Simulation summary

crystal, space group, system, experiment, theory, remark, result
ZrVB4, P6/mmm, -, -, PBEsol+DMFT, -, largest long-lived d-shell local moment in the paramagnetic state 0.152 μ_B; maximum equal-time d-shell moment 1.779 μ_B; m*/m_band 1.154
scheelite yttrium niobate, -, +0.8% equibiaxial strain in (001), unstrained YNbO4 (C2/c): volume 12.36 Å³/atom (diffraction), PET-OMAD-S (machine-learned potential), -, cell volume per atom 12.3 Å3/atom
trigonal Hf2S2SeTe, P3m1, -, -, r2SCAN+rVV10, -, average DOS within approximately ±0.2 eV of the Fermi level 0.168 states/eV per atom
hexagonal SrAuSn, P63/mmc, -, SrAuSn (Pnma): volume 25.91 Å³/atom (diffraction), WC, doubtful: it relaxed to a cell whose proportions differ from the given one's by over 8%, cell volume per atom 26.4 Å3/atom
monoclinic GaB3As2BiSb, Cm, -, -, r2SCAN, without LO-TO splitting, highest-frequency Γ mode without LO–TO splitting 626 cm⁻¹
trigonal HgCdSTe, P3m1, -, -, PBEsol, without LO-TO splitting, highest-frequency Γ mode without LO–TO splitting 241 cm⁻¹
tetragonal In2Te3 (indium(III) telluride), I41md, -, -, r2SCAN, -, lowest optical phonon frequency at Γ (imaginary shown as negative) 26.66 cm⁻¹
orthorhombic Zr3Co6Al2In, Immm, -, -, r2SCAN+rVV10, -, average DOS within approximately ±0.4 eV of the Fermi level 0.492 states/eV per atom; spin polarization ratio near the Fermi energy 38.48 %; maximum spin magnetic moment on a single atom 0.811 μ_B; mixing energy relative to ZrCo2Al and ZrCo2In in the Fm-3m structure 4.228 meV atom⁻¹
tetragonal Ru2Al3, I4/mmm, "ε_[100] = +2%, uniaxial", -, r2SCAN, -, average DOS within approximately ±0.2 eV of the Fermi level 0.242 states/eV per atom; strain energy per atom 4.419 meV atom⁻¹; uniaxial stress σ (positive in tension) 5.262 GPa
orthorhombic HfMo2Si6, C222, -, -, vdW-DF-C09, "doubtful: the average over energy may be far from the value at the Fermi level itself, and can even change the other way", average DOS within approximately ±0.2 eV of the Fermi level 0.284 states/eV per atom
Nb6IrAl, Pm-3, -, -, PBEsol, -, calculated energy gap 0.00 eV
orthorhombic V2Al, Cmcm, +3% biaxial (010) strain at constant perpendicular cell length, -, HISS, -, average DOS within approximately ±0.2 eV of the Fermi level 0.532 states/eV per atom; strain energy per atom 28.64 meV atom⁻¹; mean in-plane stress (negative in compression) 10.38 GPa